Calculated properties

We ran mBJ on FeOCl (space group Pmmn, no. 59) (on the r2SCAN+U+rVV10 structure) and found that its computed lowest direct bandgap is 2.26 eV.
When BiSBr (Pnma) is measured, the smallest direct gap is 1.97 eV (nanostructure, diffuse reflectance). We ran r2SCAN0 on demicheleite-(Br) (BiSBr) (on the r2SCAN+rVV10 structure) and found that its computed lowest direct bandgap is 3.71 eV.
In the lab, BiOBr (P4/nmm) shows a smallest direct gap of 3.0 eV (293 K, optical absorption). When tetragonal BiOBr (space group P4/nmm) (on the r2SCAN+rVV10 structure) is calculated with evGW0, the computed lowest direct bandgap is 4.03 eV.
We ran HSE06+D3 on FeGa3 (space group P42/mnm) and found that its computed lowest direct bandgap is 1.54 eV.
Measurements on LiCaAlF6 (P-31c) find an optical gap of 10.7 eV (optical absorption edge). When LiCaAlF₆ (space group P3̄1c, no. 163) is calculated with r2SCAN, the computed lowest direct bandgap is 8.85 eV.
When β-Ge₃N₄ is calculated with B3LYP, the computed lowest direct bandgap is 3.76 eV.
Experimentally, Ag5SbS4 (Cmc21) has a band gap of 1.62 eV (stephanite, powder, diffuse reflectance spectroscopy). We ran PBE0 on stephanite (Ag₅SbS₄) (on the r2SCAN structure) and found that its computed lowest direct bandgap is 2.21 eV.
We ran LC-ωPBE on CsLu₇S₁₁ (space group Cmce, no. 64) (on the r2SCAN+rVV10 structure) and found that its computed lowest direct bandgap is 7.68 eV.
We ran PBE0 on anduoite (RuAs₂) and found that its computed lowest direct bandgap is 2.24 eV.
We ran PBE0 on Eu₃Sb₄S₉ (space group Pnma, no. 62) and found that its computed lowest direct bandgap is 1.54 eV.
In the lab, CdMoTeO6 (P-421m) shows a band gap of 3.59 eV (tetragonal). We ran PBE0 on CdMoTeO6 (space group P-421m) (on the r2SCAN+rVV10 structure) and found that its computed lowest direct bandgap is 5.14 eV.
When B₆P (space group R3̄m, no. 166) is calculated with PBE+D3, the computed lowest direct bandgap is 2.51 eV.
When A-type Pr₂O₃ (space group P3̄m1, no. 164) is calculated with LAK (remark: 4f levels left out), the computed lowest direct bandgap is 4.59 eV.
We ran LC-ωPBE on yellow InCl (on the r2SCAN+rVV10 structure) and found that its computed lowest direct bandgap is 6.79 eV.
Experiment gives Hg3Se2Br2 (C2/m) a band gap of 2.22 eV (direct). When Hg3Se2Br2 (space group C2/m) is calculated with PBE+D3, the computed lowest direct bandgap is 1.35 eV.
When cubic Cs₂KMnF₆ is calculated with HSE06, the computed lowest direct bandgap is 3.70 eV.
In the lab, YN (Fm-3m) shows a smallest direct gap of 1.45 eV (powder, optical absorption edge). When rocksalt YN is calculated with r2SCANh, the computed lowest direct bandgap is 1.56 eV.
We ran CAM-B3LYP on monazite-type SrSeO₄ (on the r2SCAN structure) and found that its computed lowest direct bandgap is 9.18 eV.
When I (Cmce) is measured, the band gap is 1.3 eV. We ran PBE0 on orthorhombic I and found that its computed lowest direct bandgap is 2.81 eV.
When BaSm₂ZnO₅ (space group Pnma, no. 62) is calculated with HSE06 (remark: 4f levels left out), the computed lowest direct bandgap is 4.58 eV.
We ran DD-RSH-CAM with spin-orbit coupling on K₂Sn₂S₅ (space group C2/c, no. 15) (on the r2SCAN+rVV10 structure) and found that its computed lowest direct bandgap is 3.24 eV.
When CsSbSe2 (space group P21/c) (on the r2SCAN+rVV10 structure) is calculated with HSE06, the computed lowest direct bandgap is 2.19 eV.
We ran r2SCANh on RbY(TeO₃)₂ (space group Pnma, no. 62) and found that its computed lowest direct bandgap is 4.23 eV.
When InSb2Se4Br (C2/m) is measured, the band gap is 1.35 eV (UV-vis diffuse reflectance). We ran r2SCANh on InSb₂Se₄Br (space group C2/m, no. 12) and found that its computed lowest direct bandgap is 1.81 eV.
We ran HSE06 on KSbSe₂ (space group P1̄, no. 2) (remark: it relaxed far from the starting structure) and found that its computed lowest direct bandgap is 1.98 eV.
When Cs₂PdSe₈ (space group I4₁/acd, no. 142) (on the r2SCAN+rVV10 structure) is calculated with PBE0, the computed lowest direct bandgap is 2.74 eV.
As measured, ZnTa2O6 (Pbcn) has a band gap of 4.36 eV. We ran r2SCAN+rVV10 on trirutile ZnTa₂O₆ and found that its computed lowest direct bandgap is 3.43 eV.
Measurements on ZnSb2O6 (P42/mnm) find a band gap of 3.31 eV (single crystal, 295 K, UV-vis absorption edge). When ZnSb2O6 (space group P42/mnm) (on the r2SCAN structure) is calculated with CAM-B3LYP, the computed lowest direct bandgap is 5.85 eV.
As measured, SrS (Fm-3m) has a smallest direct gap of 4.83 eV (NaCl type, single crystal, 2 K, direct gap at X point). When rocksalt SrS (space group Fm3̄m, no. 225) is calculated with PBE+D3, the computed lowest direct bandgap is 2.91 eV.
Experiment gives Ba2YGaTe5 (Cmc21) a band gap of 1.08 eV (powder, diffuse reflectance). When Ba2YGaTe5 (space group Cmc21) is calculated with r2SCAN0, the computed lowest direct bandgap is 1.98 eV.
In the lab, SbO2 (Pna21) shows a band gap of 3.26 eV (powder, UV-vis absorption at room temperature). We ran optB86b-vdW on SbO2 (space group Pna21) and found that its computed lowest direct bandgap is 2.08 eV.
As measured, ZnGeN2 (Pna21) has a band gap of 3.4 eV (photoluminescence). We ran r2SCAN0 on orthorhombic ZnGeN2 (space group Pna21) (on the r2SCAN structure) and found that its computed lowest direct bandgap is 4.23 eV.